Simulation summary

[r2SCANh] pyrite-type RuS₂, single point on the r2SCAN geometry: calculated smallest direct band-gap energy Eg,dir = 1.90 eV [lab value: smallest direct gap 1.85 eV]
[HSE06 with spin-orbit coupling] LaCuOSe (space group P4/nmm), on the r2SCAN structure: calculated smallest direct band-gap energy Eg,dir = 2.63 eV [lab value: band gap 2.8 eV (ZrCuSiAs type)]
[DFT-PBEsol] WAg₂O₄ (space group No. 34): calculated smallest direct band-gap energy Eg,dir = 1.64 eV [lab value: optical gap 3.22 eV (at an unstated temperature, on a commercial sample)]
[HSE06+D3] ZnBaP₂O₇ (space group No. 2): calculated smallest direct band-gap energy Eg,dir = 6.63 eV
[HISS] NaBa2Cu3S5 (space group C2/m), on the r2SCAN structure: calculated smallest direct band-gap energy Eg,dir = 2.55 eV
[PBE0] cubic EuF₂: calculated smallest direct band-gap energy Eg,dir = 3.40 eV
[r2SCANh] gamma-CuI (space group No. 216), cell and ions relaxed in r2SCAN+rVV10: calculated smallest direct band-gap energy Eg,dir = 2.53 eV [lab value: band gap 2.95 eV (sphalerite, 298 K, direct)]
[DD-RSH-CAM with spin-orbit coupling] ferroelectric TaLiO₃ (space group No. 161), single point on the r2SCAN geometry: calculated smallest direct band-gap energy Eg,dir = 6.50 eV [lab value: smallest direct gap 4.9 eV (298 K)]
[QSGW] VAgCs₂S₄ (space group No. 70), cell and ions relaxed in r2SCAN+rVV10: calculated smallest direct band-gap energy Eg,dir = 3.26 eV
[BEEF-vdW] orthorhombic SiS₂ (space group No. 72): calculated smallest direct band-gap energy Eg,dir = 3.35 eV
[TASK] VInO₄-III, single point on the r2SCAN geometry: calculated smallest direct band-gap energy Eg,dir = 4.07 eV
[G0W0@r2SCAN] rock-salt BaTe (space group Fm-3m), on the r2SCAN+rVV10 structure: calculated smallest direct band-gap energy Eg,dir = 3.43 eV